Computed values

According to r²SCAN, cubic EuF$_2$ has a m$_{spin}$(Eu) of 6.76 Bohr magnetons.
At the PBEsol level, Cs$_2$PdSe$_8$ (space group I4$_1$/acd, no. 142) shows an enthalpy of formation of -0.49 eV atom⁻¹.
At the HSE06+D3 level, EuSe$_2$ (space group I4/mcm, no. 140) shows a m$_{spin}$(Eu) of 6.90 Bohr magnetons.
According to PBE0, Ce$_{15}$B$_8$N$_{25}$ (space group R$\bar{3}$c, no. 167) has a calculated bandgap energy of 1.09 eV.
At the rVV10 level, L12 Ni$_3$Al shows an elastic constant C$_{33}$ of 244 GPa, an elastic constant C$_{44}$ of 130 GPa and an elastic constant C$_{66}$ of 130 GPa. In experiments on Ni3Al (Pm-3m), the C44 is 125.8 GPa (cubic L12, single crystal).
According to rev-vdW-DF2, C15 ZrCr2 (space group Fd-3m) has a m$_{spin}$(Cr) of 0.00 Bohr magnetons.
According to DD-r2SCANH with spin-orbit coupling, Ba4Ga4SnSe12 (space group P-421c) (on the r2SCAN+rVV10 structure) has a calculated min. direct gap of 2.75 eV. In the lab, it shows a band gap of 2.16 eV (tetragonal).
According to HSE06+D3, AgTe (space group Pnma, no. 62) has a calculated min. direct gap of 0.95 eV. Experiment gives AgTe (Pnma) a band gap of 0.73 eV (orthorhombic).
According to r2SCANh, Heusler Mn2VAl (space group Fm-3m) has a m$_{spin}$(Mn) of 3.65 Bohr magnetons and a m$_{spin}$(V) of 2.39 Bohr magnetons. Experimentally, it has an ordered moment of 1.5 μB (for Mn, give or take 0.3, by neutron diffraction) and an ordered moment of 0.9 μB (for V, by neutron diffraction).
At the BEEF-vdW level, rock-salt TiC (space group Fm-3m) shows a volume of 10.2 Å3/atom. Experiment gives TiC (Fm-3m) a volume of 10.13 Å³/atom (diffraction).
At the revPBE+D3 level, wurtzite AlN (space group P6$_3$mc, no. 186) shows a frequency of the highest optical mode at Γ with LO–TO splitting of 914 cm^-1. In experiments on it, the zone-centre LO phonon is 890 cm⁻¹ (hexagonal, single crystal, A1, infrared spectroscopy).
At the HSE06 level, hexagonal YAlO$_3$ (on the r2SCAN structure) shows a calculated min. direct gap of 5.70 eV.